Computed values

NaPbFe₂O₆ (No. 7)
functional: r²SCAN
ΔE_f: -1.4 eV atom⁻¹

HfNi2Si3 (I4/mmm)
functional: r²SCAN
bulk elastic modulus: 178 GPa

Na₂CdS₂ (No. 137)
functional: r²SCAN
atomic volume: 24 Å3/atom

MnMoBr₄ (No. 112), element: Mo
functional: PBEsol+U+V (U and V by linear response)
PBEsol+U+V band gap: 2.76 eV

hexagonal antiperovskite Ba₃SbN
functional: HSE06 with spin-orbit coupling
difference between the direct and fundamental band gaps (HSE06+SOC): 0.00 eV
SOC-induced band gap narrowing (HSE06): 0.14 eV

K₂RuBr₆ (No. 139)
functional: r²SCAN
theoretical E_gap: 0.4 eV

BiPtI (F-43m)
functional: HSE06
theoretical direct band gap: 1.30 eV

NaCuMnO₄ (No. 12)
functional: r2SCAN+U
atomic volume: 11 Å3/atom

Mg₂TcO₄ (No. 74)
functional: HSE06
theoretical E_gap: 3.0 eV

Na₄Fe₂BeAs₄ (No. 121)
functional: r2SCAN+rVV10
crystallographic density D_x: 3.91 g/cm^3
E_hull (compound itself excluded from the hull): 64 meV per atom
energy of cohesion: 3.16 eV atom⁻¹

YTi2VGe (P4/nmm)
functional: GGA-PBE
crystallographic density D_x: 5.41 g/cm^3
E_hull (compound itself excluded from the hull): 49 meV per atom
energy of cohesion: 5.15 eV atom⁻¹
DOS at the Fermi level: 0.84 per eV per atom

C14 ZrAl₂
functional: r²SCAN
crystallographic density D_x: 4.57 g/cm^3
E_hull (compound itself excluded from the hull): -55 meV per atom
energy of cohesion: 4.90 eV atom⁻¹
DOS at the Fermi level: 0.30 per eV per atom
lab value: density 4.561 g/cm³ (X-ray density)

Sc(SO₄)Cl (No. 129)
functional: r2SCAN+rVV10
ΔE_f: -2.3 eV atom⁻¹

Ba2PoI2 (R-3m)
functional: rev-vdW-DF2
net magnetization: 0.0 μB per atom

MgV₂O₄ (No. 141)
functional: r²SCAN
atomic volume: 10 Å3/atom
lab value: MgV2O4 (Fd-3m): volume 10.66 Å³/atom (diffraction)

Be₄TiN₄ (No. 186)
functional: GGA-PBE
theoretical direct band gap: 1.78 eV